DFT results

* KCoO₂ [No. 152]: r2SCAN+U volume 15 Å³ per atom [observed: KCoO2 (P4/nmm): volume 14.36 Å³/atom (diffraction)]
* Mn2(CO3)(SeO3) [Pmc21]: r2SCAN+U volume 12 Å³ per atom
* Ge3N4 [P63/mmc]: r²SCAN volume 11 Å³ per atom
* CsSrRh₄As₄ [No. 123]: r²SCAN volume 22 Å³ per atom
* Co₃Pt₄Cu [No. 139]: r²SCAN volume 14 Å³ per atom
* ZrTaRu2 [Fm-3m], no spin: PBE volume 17 Å³ per atom
* NiZnGe [No. 127]: r²SCAN volume 14 Å³ per atom
* orthorhombic disodium chromate: PBE+U volume 14 Å³ per atom [observed: volume 13.84 Å³/atom (diffraction)]
* potassium tritelluride (K₂Te₃) [No. 59]: r2SCAN+rVV10 volume 39 Å³ per atom [observed: K2Te3 (Pnma): volume 38.32 Å³/atom (diffraction)]
* sulphuryl chloride (SO₂Cl₂) [No. 43]: r2SCAN+rVV10 volume 21 Å³ per atom
* Ca₂Pt₆B₃ [No. 187]: r²SCAN volume 15 Å³ per atom
* Ba₆Cr₂O₉ [No. 155]: r²SCAN volume 20 Å³ per atom